titanium oxide (TiO2) (space group P3221) was studied in PET-OMat-S (machine-learned potential), where its volume equals 20.2 Å³/atom. Experiment gives TiO2 (P42/mnm) a volume of 10.41 Å³/atom (diffraction).

W (space group Im-3m) was studied in DFT-r2SCAN, where its bulk modulus equals 332 GPa. As measured, it has a bulk modulus of 308 GPa (bcc, earlier compression experiment).

Within DFT-PBEsol, sodium lithium cadmium bromide (Na3Li3CdBr8) (space group C2/m) is found to have a shortest distance from Li to its first shell of neighbours of 2.750 Å and a longest distance from Li to its first shell of neighbours of 2.852 Å.

Within HSE06@PBE, Cs2LiLuCl6 (space group R-3m) (-1.2% uniaxial strain along [11-20]) is found to have a calculated band gap of 6.80 eV.

A sheet of VS2 was studied in PET-OMat-S (machine-learned potential) (remark: without LO-TO splitting), where its top optical phonon equals 429 cm-1.

ordered Si0.5Ge0.5 (space group P-3m1) was studied in r2SCAN+rVV10, where its volume equals 21.3 Å³/atom.

In7PAs6 (space group R3) (+3% biaxial strain in the (11-20) plane, other dimensions held) was studied in DFT-PBEsol, where its energy relative to the unstrained cell equals 19.46 meV/atom and its mean in-plane stress, positive in tension equals 3.516 GPa.

Within PET-OMAD-S (machine-learned potential), ordered GeS0.5Te0.5 (space group Cm) (uniaxial [010] strain of -3%) is found to have a volume of 22.9 Å³/atom.

Ba3ZnP2S (space group P4/mmm) was studied in revTPSS, where its calculated band gap equals 0.32 eV.

MgNi2O3 (space group P-3m1) (-2% biaxial strain in the (0001) plane) was studied in DFT-PBEsol, where its largest spin moment on one atom equals 1.559 μB, its energy relative to the unstrained cell equals 7.621 meV/atom and its mean in-plane stress, positive in tension equals -6.733 GPa.

Within DFT-PBEsol, manganese cobalt silicide (MnCoSi) (space group Pnma) is found to have a density of states within about 0.4 eV of the Fermi level of 0.736 states/eV per atom, a spin polarisation near the Fermi level of -18.18 % and a largest spin moment on one atom of 2.718 μB. In the lab, MnCoSi (Pnma) shows an ordered moment of 2.6 μB (for Mn, 4.2 K, neutron diffraction).

Within DFT-PBE, ordered In0.5Ga0.25Al0.25N (space group Pm) (uniaxial [001] strain of -2%) is found to have a calculated band gap of 0.66 eV.